First-principles data

- WZr3C4 in Pm-3m: r²SCAN volume 12.2 A^3/atom
- Fe47AlGe16 in I4/mmm: r²SCAN volume 12.3 A^3/atom
- PdHf in Pm-3m: r²SCAN volume 18.1 A^3/atom
- MoSr4O6 in R-3c: r2SCAN+rVV10 volume 14.9 A^3/atom
- Cu8Al7RhO16 in R-3m: B3LYP volume 10.4 A^3/atom
- Mo2SbS2 in P21/m: GGA-PBEsol volume 18.5 A^3/atom; vs experimental value: volume 18.68 Å³/atom (diffraction)
- SnC2O6 in R-3: r2SCAN+rVV10 volume 11.2 A^3/atom
- Ba3ScCO3F7 in Cmcm: HSE volume 15.6 A^3/atom; vs experimental value: volume 15.43 Å³/atom (diffraction)
- Rh2Al9 in P21/c: r²SCAN volume 15.9 A^3/atom; vs experimental value: volume 16.11 Å³/atom (diffraction)
- Tl3BS3 in P21/m: r2SCAN+rVV10 volume 24.7 A^3/atom; vs experimental value: volume 24.98 Å³/atom (diffraction)
- NiSr2Si in Amm2: r²SCAN volume 27.1 A^3/atom
- Ag2HgSnTe2S2 in C2: r2SCAN+rVV10 volume 28.2 A^3/atom